Simulation summary

rev-vdW-DF2 predicts that VNbCSn (P-6m2) has an atomic volume of 14.6 Å^3/atom.
DFT-HSE06 predicts that Zn2HgCdSe4 (Cm) (+1% [100] uniaxial strain) has an atomic volume of 26.2 Å^3/atom.
CHGNet 0.3.0 (machine-learned potential) predicts that InNbO4 (P2/c) (at 8 GPa) has an atomic volume of 12.0 Å^3/atom. In experiments on InNbO4 (P2/c) at ambient pressure, the volume is 11.96 Å³/atom (diffraction).
DFT-r2SCAN predicts that GaPtNb (F-43m) has an atomic volume of 18.2 Å^3/atom.
LC-ωPBE gives Ti2LaKO6 (Imm2) an atomic volume of 11.8 Å^3/atom.
CHGNet 0.3.0 (machine-learned potential) predicts that zincblende BeS has an atomic volume of 14.5 Å^3/atom.
DFT (LDA) gives TaVMoRu (P4mm) an atomic volume of 14.5 Å^3/atom.
r2SCAN+D3(BJ) gives As4Te3 (R-3m) (external pressure of 1.5 GPa) an atomic volume of 24.8 Å^3/atom.
DFT-PBEsol predicts that Ga2MgO4 (R3m) has an atomic volume of 10.3 Å^3/atom.
DFT-PBEsol predicts that AlInN2 (P3m1) (+0.8% [1-100] uniaxial strain) has an atomic volume of 13.0 Å^3/atom.
DFT-r2SCAN gives Ti2WHfC4 (Pmmm) an atomic volume of 10.7 Å^3/atom.
rVV10 predicts that PbAs2S4 (R-3m) has an atomic volume of 22.8 Å^3/atom. Measurements on PbAs2S4 (Pnma) find a volume of 23.16 Å³/atom (diffraction).
HISS predicts that Mg2Zn3STe4 (R3m) has an atomic volume of 28.5 Å^3/atom.
DFT-PBEsol gives HgSn2O2Cl2 (C2/m) an atomic volume of 21.3 Å^3/atom.
BEEF-vdW gives GaNiRuZr (F-43m) an atomic volume of 15.2 Å^3/atom.
DFT-r2SCAN predicts that Cu2Rb3I5 (Immm) has an atomic volume of 37.5 Å^3/atom.